formula  space group  system  theory  remark  result  experiment
CsCl-type RuV  -  -  DFT-r2SCAN  -  density of states within about 0.2 eV of the Fermi level 1.535 states/eV per atom; mean Fermi velocity 3.146 10⁵ m/s  -
HfTiS₃Se  No. 156  -  rVV10  -  shear modulus (Hill average) 24.67 GPa; Young's modulus (Hill average) 61.11 GPa; elastic constant C11 127.5 GPa; elastic constant C12 27.36 GPa; elastic constant C13 11.77 GPa; elastic constant C33 43.82 GPa  -
silver hexafluoroantimonate  No. 148  -  DFT-HSE06  -  elastic constant C33 10.87 GPa; elastic constant C44 6.25 GPa; Poisson's ratio (Hill average) 0.167; longitudinal speed of sound in a polycrystal 1.555 km/s; transverse speed of sound in a polycrystal 0.983 km/s; elastic Debye temperature 119.4 K  -
Sn2STeSe2  Cm  -  r2SCAN+rVV10  doubtful  hole mass (harmonic mean over directions) 0.582 m_e  -
Al₂GaYN₄  No. 8  -  DFT-r2SCAN  -  density 4.464 g/cm³; mean distance to the nearest neighbour 1.937 Å; lattice constant a 12.05 Å; lattice constant b 3.288 Å; lattice constant c 5.680 Å; β of the conventional cell 117.4 °  -
ZnAg₂GeS₂Te₂  No. 42  -  DFT-HSE06  -  formation energy -0.31 eV per atom  -
MnZn3Se4  P-42m  -  DFT-HSE06  -  largest spin moment on one atom 4.465 μB  -
ZrSc₄O₄  No. 87  on the lattice of Sc4ZrN4  DFT-r2SCAN  -  phonon-limited resistivity at 300 K 94.8 μΩ cm  -
WNbSiC₃  No. 156  +1.6% biaxial strain in the (10-10) plane  DFT (LDA)  -  density of states within about 0.2 eV of the Fermi level 0.446 states/eV per atom; energy relative to the unstrained cell 8.402 meV/atom; mean in-plane stress, positive in tension 7.066 GPa  -
MgAl2Se4  I-4  -  r2SCAN+D3(BJ)  doubtful: it includes the strain energy of another functional's geometry  formation energy -1.15 eV per atom  -
Zn₄Ti₃Hf  No. 139  -  DFT-PBEsol  -  formation energy -0.19 eV per atom  -
AgLaSi  No. 109  -  DFT-r2SCAN  -  lattice constant a 4.323 Å; lattice constant c 15.31 Å; density 6.379 g/cm³; mean distance to the nearest neighbour 2.775 Å  -
Ga₂ZnAgTi₂  No. 187  at 12 GPa  rev-vdW-DF2  -  density of states within about 0.2 eV of the Fermi level 0.634 states/eV per atom  -
Ti2ZnGe3  Amm2  -2% biaxial strain in the (100) plane  PET-OMAD-S (machine-learned potential)  -  lowest optical phonon at the zone centre (negative if imaginary) 92.36 cm⁻¹  -
WMoO4  Cmmm  -  DFT-r2SCAN  -  longest distance from O to its first shell of neighbours 2.051 Å  -
GaCa₃N₃  No. 123  -  rev-vdW-DF2  -  density of states within about 0.2 eV of the Fermi level 0.237 states/eV per atom; shear modulus (Hill average) 46.01 GPa; Young's modulus (Hill average) 114.5 GPa; elastic constant C11 139.9 GPa; elastic constant C12 33.74 GPa; elastic constant C13 44.31 GPa  -
In₃Ti  No. 139  -  DFT (LDA)  -  density of states within about 0.2 eV of the Fermi level 0.538 states/eV per atom; mean Fermi velocity 4.243 10⁵ m/s  -
Al₂GaN₃  No. 71  -2.4% uniaxial strain along [010]  DFT-r2SCAN  -  energy relative to the unstrained cell 5.544 meV/atom; uniaxial stress, positive in tension -8.726 GPa  -
ZnMg₃Si₂O₈  No. 166  -  r2SCAN+D3(BJ)  doubtful: it includes the strain energy of another functional's geometry  formation energy -2.87 eV per atom  -
In₂Pt₃Ti  No. 123  -  DFT-HSE06  -  density of states within about 0.2 eV of the Fermi level 0.263 states/eV per atom  -
Zn₄Cd₃Te₇  No. 160  -  Stillinger-Weber (force field)  -  bulk modulus 49 GPa  -
hafnium germanate  No. 141  -  DFT (LDA)  -  formation energy -2.91 eV per atom  -
AgScSrS₃  No. 63  -  DFT-PBEsol  -  electron effective mass 0.81 electron masses  -
yttrium platinum borocarbide  No. 139  -  DFT-r2SCAN  -  density 11.05 g/cm³; mean distance to the nearest neighbour 1.933 Å; lattice constant a 3.777 Å; lattice constant c 10.80 Å; mean distance from the Pt site to its 4 nearest neighbours 2.253 Å  a = 3.79, c = 10.71 Å
InB₃P₂As₂  No. 8  -  GFN1-xTB (tight binding)  -  volume 15.5 Å³ per atom  -
Co₂YBSi  No. 107  on the lattice of ScCo2BSi  DFT-PBEsol  -  resistivity times mean free path, ρλ (along c) 7.393 10⁻¹⁶ Ω m²  -
AlIn₂Sb₃  No. 119  -  MS2  -  calculated band gap 0.61 eV  -
In₂MnCr₃  No. 99  -  DFT-PBEsol  doubtful  transverse speed of sound in a polycrystal 2.902 km/s; elastic Debye temperature 391.0 K  -
Ga₂Sr₃O₆  No. 139  -  DFT-PBEsol  -  hole mass (harmonic mean over directions) 1.074 m_e; shear modulus (Hill average) 57.00 GPa; Young's modulus (Hill average) 148.1 GPa; elastic constant C11 179.2 GPa; elastic constant C12 136.6 GPa  -
ZrAgRb₂OF₅  No. 107  on the lattice of Rb2NaZrOF5  DFT-PBEsol  -  lowest optical phonon at the zone centre (negative if imaginary) -94.32 cm⁻¹; mean electronic relative permittivity 2.786; long-wavelength refractive index (mean over directions) 1.669; birefringence (extraordinary less ordinary index) 0.096  -
3R-molybdenum disulfide  -  +3% uniaxial strain along [0001], other dimensions held  DFT (LDA)  -  calculated band gap 0.96 eV  -
AlGa₅N₆  No. 65  -  PET-OMat-S (machine-learned potential)  -  bulk modulus 213 GPa  -